Simulation summary

| formula | space group | case | method | result | expt. |
|---|---|---|---|---|---|
| V4O7F5 | P1 | - | r2SCAN+U | average partial charge on vanadium by Bader partitioning 2.36 e; average partial charge on oxygen by Bader partitioning -0.86 e; average partial charge on fluorine by Bader partitioning -0.69 e | - |
| CsH3F4 | R-3c | - | HSE06 | calculated E_gap 9.5 eV | - |
| TiTa4Mo | C2/m | - | r2SCAN | shear modulus 65.7 GPa; Young's modulus E 177 GPa; Poisson coefficient 0.35; calculated density 13.8 g/cm³; inverse volume compressibility 193 GPa; universal anisotropy index A^U 0.10 | - |
| CaAgBi2 | P4/mmm | - | r2SCAN+rVV10 | bulk resistivity times mean free path along the axis where the product is largest 17.3 ×10⁻¹⁶ Ω m² | - |
| strontium nickel silicide SrNi4Si6 | I-42m | - | r2SCAN | Ni–Si nearest-neighbor distance 2.21 Å; Sr–Si nearest-neighbor distance 3.02 Å | - |
| CaY2Cu4Ga2 intermetallic | C2/m | - | r2SCAN | real permittivity ε′ at 633 nm -10; imaginary part of the dielectric constant at a wavelength of 633 nm 15 | - |
| yttrium ruthenium iridium boride YRu2IrB | P4/mmm | ruthenium-99 Mössbauer spectra | r2SCAN | chemical isomer shift of Ru relative to ruthenium metal -0.31 mm/s; Ru Mössbauer quadrupole coupling constant e²qQ -0.67 mm/s; EFG tensor eigenvalue V_zz for Ru -8.63 ×10²¹ V/m²; EFG asymmetry (Ru) 0.10 | - |
| Hf2IrPd intermetallic | Fm-3m | - | r2SCAN | ε_2 at 0.5 eV excluding the intraband (Drude) term 60; ε_2 at 0.75 eV excluding the intraband (Drude) term 51; ε_2 at 1 eV excluding the intraband (Drude) term 45; ε_2 at 1.25 eV excluding the intraband (Drude) term 21; ε_2 at 1.5 eV excluding the intraband (Drude) term 15; ε_2 at 2 eV excluding the intraband (Drude) term 7.6 | - |
| iridium tungsten selenide IrWSe4 | Cm | - | r2SCAN+rVV10 | EFG tensor eigenvalue V_zz for W -9.39 ×10²¹ V/m²; EFG asymmetry (W) 0.35 | - |
| Sc4GeAs3 | Pm-3m | - | r2SCAN | volume per atom 21 Å³ per atom | - |
| cesium cobalt fluoride Cs2Co3F8 | C2/m | - | r2SCAN+U shifted to the HSE06 gap | refractive index at 589 nm nearly normal to the bc plane 1.50; principal index of refraction at λ = 589 nm with vibration direction 7° from c 1.50; n_b(589 nm) 1.51 | - |
| calcium lanthanum indium telluride Ca2LaInTe4 | P2/m | - | HSE06 | calculated E_gap 0.2 eV | - |
| barium niobium nitride Ba5NbN5 | Pbcm | - | r2SCAN | r2SCAN band gap without spin-orbit coupling 1.35 eV | - |
| VCoRhZn intermetallic | F-43m | - | r2SCAN | D(E_F) 0.43 per eV per atom | - |
| CuTi(PO4)2 | P2_1/m | - | r2SCAN shifted to the HSE06 gap | zero-frequency electronic refractive index 1.81; high-frequency dielectric constant ε_∞ 3.29; refractive index n (λ = 589 nm) 1.85; birefringence in the long-wavelength limit 0.057; birefringence Δn at 589 nm 0.070; V-number 30 | - |
| SrAg2F4 | Cmmm | - | r2SCAN | average partial charge on silver by Bader partitioning 0.75 e; average partial charge on strontium by Bader partitioning 1.71 e; average partial charge on fluorine by Bader partitioning -0.80 e | - |
| Ca2PtAl3 intermetallic | P6_3/mmc | - | r2SCAN | real permittivity ε′ at 633 nm -1.9; imaginary part of the dielectric constant at a wavelength of 633 nm 21 | - |
| LaMgGa | P-62m | - | r2SCAN | volume per atom 26 Å³ per atom | volume = 25.56 Å³/atom (diffraction) |
| HfMnAu6 | C2/m | - | r2SCAN | Mn local moment 4.37 Bohr magnetons | - |
| SrIn2As | Amm2 | - | r2SCAN+rVV10 | σ_abs/V for a small spherical nanoparticle in water at λ = 400–700 nm 17 μm²/μm³; σ_abs/V for a small spherical nanoparticle in water at λ = 700–1350 nm 6.5 μm²/μm³ | - |
| Co2C | Pnnm | - | r2SCAN | 44 component of the elastic stiffness tensor in Voigt notation 145 GPa; 55 component of the elastic stiffness tensor in Voigt notation 111 GPa; 66 component of the elastic stiffness tensor in Voigt notation 138 GPa | - |
| C2H6N2O | P2_1/c | - | r2SCAN+rVV10 shifted to the HSE06 gap | zero-frequency electronic refractive index 1.61; high-frequency dielectric constant ε_∞ 2.60; refractive index n (λ = 589 nm) 1.63; birefringence in the long-wavelength limit 0.149; birefringence Δn at 589 nm 0.156; V-number 54 | - |
| MgCu2-type YNi2 | - | - | r2SCAN | 11 component of the elastic stiffness tensor in Voigt notation 180 GPa; 12 component of the elastic stiffness tensor in Voigt notation 103 GPa; 44 component of the elastic stiffness tensor in Voigt notation 60.8 GPa | - |
| Mg2Pd2In intermetallic | Immm | - | r2SCAN | NN Pd–Pd separation 2.65 Å; Pd–In nearest-neighbor distance 2.67 Å; Mg–Pd nearest-neighbor distance 2.73 Å | - |